Calculations on Al3In3SbP2As3 in P31m with DFT (PBEsol) yield an E_f of -0.27 eV atom⁻¹.
With PET-OMat-S (machine-learned potential), we obtain for the (001) surface of pyrite FeS2 in Pa-3 (7.9 Å film) a surface energy per unit area of 1.00 J m⁻².
With SevenNet-l3i5 (machine-learned potential), we obtain for Hf4SnZrO12 in I222 a bulk modulus B0 of 62 GPa.
Calculations on Zn2MgO3 in P3m1 with DFT (PBEsol) yield a calculated largest gap near EF of 1.198 eV and a calculated highest occupied to lowest unoccupied eigenvalue gap of 1.198 eV. Experimentally, Zn2MgO3 (alloy, P63mc) has a band gap of 3.99 eV (film, optical transmission).
With PBE0@PBE, we obtain for beta-GaS in P6_3/mmc a calculated band-gap energy of 2.98 eV. In the lab, it shows a band gap of 2.53 eV (beta polytype, hexagonal, 300 K, photomodulated reflectance).
With DFT-LDA, we obtain for Sb substituting for S (Sb_S) (next to 2 Mo and 1 Re) in ReMoS2Te2 in Imm2 (dopant: Sb, 6.25%) a density of states within about 0.4 eV of the Fermi energy of 0.426 states/eV per atom.
With optB88-vdW, we obtain for the neutral S vacancy (V_S) (next to 3 Mo) in Mo3TaS6Se2 in Imm2 (24-atom cell, μi = μi(pure element)) (remark: doubtful: it includes the strain energy of another functional's geometry) a formation energy E_f of 3.24 eV.
Calculations on a (11-20)-oriented ordered AlP0.5As0.5 surface in R-3m (9.1 Å thick layer) with DFT (PBE) yield a surface energy per unit area of 0.80 J m⁻².